Computed values

Task: estimate the GW (G0W0 from PBE) result for zinc-blende GaN [F-43m] (ε_[001] = +2.25%, uniaxial).
Answer: calculated lowest direct bandgap 2.295 eV
Measurements on unstrained GaN (cubic, F-43m) find a band gap of 3.3 eV.

Q: What does HSE06@PBE give for LiNbO2 [P6_3/mmc] (biaxial ε_∥ = +1%, (11-20) plane)?
A: The calculated lowest direct bandgap is 2.310 eV.

Task: estimate the HSE06@PBE result for ordered Zn2Sn0.5Si0.5O4 [I-4] (in the unit cell of Zn4GeSiO8).
Answer: calculated lowest direct bandgap 3.833 eV

Q: What does HSE06@PBE give for CSi3O8 [P3m1]?
A: The calculated lowest direct bandgap is 7.043 eV.

Task: estimate the DFT-PBE result for ScPb2NbO6 [Amm2] (+1% biaxial strain in the (100) plane).
Answer: calculated lowest direct bandgap 2.852 eV
In the lab, unstrained ScPb2NbO6 (alloy, Pm-3m) shows a band gap of 3.2 eV (optical absorption edge).

Task: estimate the DFT-PBE result for a free-standing 2D crystal of ordered W0.5Mo0.5Se2 (biaxial in-plane strain ε = +1%).
Answer: calculated lowest direct bandgap 1.375 eV

Q: What does GW (G0W0 from PBE) give for cadmoselite (CdSe)?
A: The calculated lowest direct bandgap is 1.285 eV.
In the lab, it shows a band gap of 1.74 eV (hexagonal).

Q: What does GW (G0W0 from PBE) give for BiSbS3 [R3m]?
A: The calculated lowest direct bandgap is 0.884 eV.

Task: estimate the DFT-PBE result for ordered Cd0.5Zn0.5MnSe2 [Pm] (biaxial ε_∥ = +3%, (100) plane).
Answer: calculated lowest direct bandgap 0.790 eV

Q: What does PBE0 give for altaite (PbTe)?
A: The calculated lowest direct bandgap is 1.716 eV.
When PbTe (Fm-3m) is measured, the smallest direct gap is 0.32 eV (rocksalt, 300 K, direct).

Task: estimate the HSE06@PBE result for PbZnI4 [P3m1] (+2.4% biaxial strain in the (0001) plane, other dimensions held).
Answer: calculated lowest direct bandgap 2.510 eV

Q: What does HSE06@PBE give for Ruddlesden-Popper Sr2ZrO4 [I4/mmm]?
A: The calculated lowest direct bandgap is 5.293 eV.

Q: What does DFT-r2SCAN give for zinc-blende InP [F-43m]?
A: The calculated lowest direct bandgap is 1.040 eV.
In the lab, it shows a band gap of 1.35 eV (cubic (-43m)).

Task: estimate the HSEsol result for ordered Cd0.5Zn0.5Se [P3m1].
Answer: calculated lowest direct bandgap 1.655 eV
Experiment gives Cd0.5Zn0.5Se (alloy, F-43m) a band gap of 2.1 eV (experimental value quoted from Adachi's 2009 compilation).

Q: What does DFT (LDA) give for ordered W0.5Mo0.5SSe [P-6m2]?
A: The calculated lowest direct bandgap is 0.703 eV.
As measured, W0.5Mo0.5SSe (alloy, P63/mmc) has an optical gap of 1.74 eV (nanostructure, UV-Vis absorbance).

Task: estimate the HSE06@PBE result for Sr2HfZrO6 [P4/mbm] (+2.4% biaxial strain in the (001) plane, other dimensions held).
Answer: calculated lowest direct bandgap 5.513 eV